Calculated properties

formula; space group; system; functional; result; experiment
CsCl-type AuLi; Pm-3m; -; LAK; density of states within about 0.2 eV of the Fermi level 0.205 states/eV per atom; -
CCdO; I2₁2₁2₁; under biaxial strain of +1% in the (001) plane; PBE; volume 18.0 Å³/atom; -
O₃SnZr; R3m; biaxially strained by +1% in the (0001) plane, cell otherwise fixed; r2SCAN; "energy relative to the unstrained cell 3.233 meV/atom; mean in-plane stress, positive in tension 3.462 GPa"; -
GeN₄Si₂; Pm; under biaxial strain of +1.5% in the (100) plane; GFN1-xTB (tight binding); volume 12.0 Å³/atom; -
ordered Mg₀.₅Zn₀.₅O; P-4m2; under biaxial strain of -1% in the (001) plane; GW (G₀W₀@PBE); calculated band gap 3.86 eV; Mg0.5Zn0.5O (alloy, P63mc): band gap = 4.5 eV (film)
LiInTe2; P3m1; -; PET-MAD-S 1.6 (machine-learned potential); formation energy -0.73 eV/atom; -
Co₉FeMnPt; P3m1; biaxially strained by +2% in the (0001) plane, cell otherwise fixed; SevenNet-0 (machine-learned potential); "energy relative to the unstrained cell 11.54 meV/atom; mean in-plane stress, positive in tension 7.862 GPa"; -
3C-SiC; F-43m; -0.5% biaxial strain in the (111) plane; PBEsol; volume 10.3 Å³/atom; unstrained SiC (F-43m): volume = 10.35 Å³/atom (diffraction)
Hf₂O₉Pb₃Zr; P4/mmm; -; SevenNet-l3i5 (machine-learned potential); lowest optical phonon at the zone centre (negative if imaginary) -119.6 cm⁻¹; -
ordered FeCuIn₀.₅Al₀.₅; P-6m2; pressure: 2.5 GPa; PBE; volume 13.7 Å³/atom; -
cubic perovskite CsCdBr3; Pm-3m; on the lattice of CsGeBr3; PBEsol; electron effective mass 0.14 m_e; -
MgHfZr2; Pmm2; at 6 GPa; PBEsol; volume 20.5 Å³/atom; -